First-principles data

GGA-PBEsol run on Mn₂Fe₄Ni in R3̄m, No. 166 finished: lattice parameter along the a axis = 2.419 Å, c lattice constant = 41.72 Å, theoretical density = 9.237 g/cm^3, average nearest-neighbor distance ⟨dNN⟩ = 2.383 Å, closest atom–atom distance = 2.374 Å
r²SCAN run on 2H-gold, (112̄0) surface plane, 8.6 Å slab finished: calculated Eg = 0.00 eV; vs lab value: bulk Au (Fm-3m): band gap = 0 eV (a metal, no gap)
HSE run on SrPb₂F₆ in Immm, No. 71 finished: mean atomic volume = 17.2 A^3/atom
GGA-PBEsol run on Fe₄IrCoSi₂ in P4̄m2, No. 115, Sn at the Si position (SnSi), 1 out of 8 (remark: doubtful: the average over energy may be far from the value at the Fermi level itself, and can even change the other way) finished: electronic density of states near the Fermi level (within about 0.4 eV) = 0.632 states/eV per atom, spin polarization around the Fermi energy = -16.08 %
r²SCAN run on Sn₂GeSi₉ in P3m1, No. 156, neutral Si vacancy (VSi) (site 3 of 9), pure-element reservoirs, 48-atom supercell finished: defect formation energy = 2.12 eV
rVV10 run on PdNb₂S₆ in C2/m, No. 12, neutral Pd-on-S antisite (PdS) (site 2 of 3), simulation box of 27 atoms finished: electronic density of states near the Fermi level (within about 0.4 eV) = 0.198 states/eV per atom
r²SCAN run on Sc₂Mn₃Ge in P6₃/mmc, No. 194, (101̄0) surface plane, 4.2 Å slab (remark: doubtful: it includes the strain energy of another functional's geometry) finished: surface formation energy = 1.47 J m⁻²
GGA-PBEsol run on CaYAu₂Ga₄ in Amm2, No. 38, Ti at the Ca position (TiCa), 1 out of 4 finished: electronic density of states near the Fermi level (within about 0.4 eV) = 0.356 states/eV per atom
GGA-PBEsol run on IrCo₂Ag in R3̄m, No. 166, Ni at the Co position (NiCo) (next to 9 Co and 3 Ir), 6.25% Ni doping finished: lattice parameter along the a axis = 2.654 Å, c lattice constant = 51.35 Å, average distance from the dopant site to its 12 nearest neighbors = 2.578 Å, ΔV/V (per-atom volumes) = 0.051 %
AM05+U run on SrSiO3 in Pm-3m, Er substituting for Sr, 1 in 8 finished: calculated E_LUMO − E_HOMO = 0.000 eV
r²SCAN run on Hf₂TiGa₂ in P4/mbm, No. 127, (100) surface plane, 10.4 Å slab finished: total magnetic moment per atom = 0.47 μB/atom
PET-OMat-S (machine-learned potential) run on Be₂CdZn₂Se₅ in R3m, No. 160, neutral Se vacancy (VSe) (next to 1 Be and 3 Zn), pure-element reservoirs, 40-atom supercell finished: defect formation energy = 3.63 eV